First-principles data

1. zinc-blende gallium arsenide [F4̄3m, no. 216]: PBE+D3(BJ) shear modulus (Hill average) 42.46 GPa, Young's modulus (Hill average) 105.6 GPa, elastic constant C11 107.3 GPa, elastic constant C12 49.04 GPa, elastic constant C44 54.69 GPa; vs lab value: shear modulus 46.6 GPa, Young's modulus 118 GPa, C11 118.1 GPa, C12 53.2 GPa (zincblende, single crystal, pure), C44 59.44 GPa (zincblende, single crystal, 298 K, adiabatic)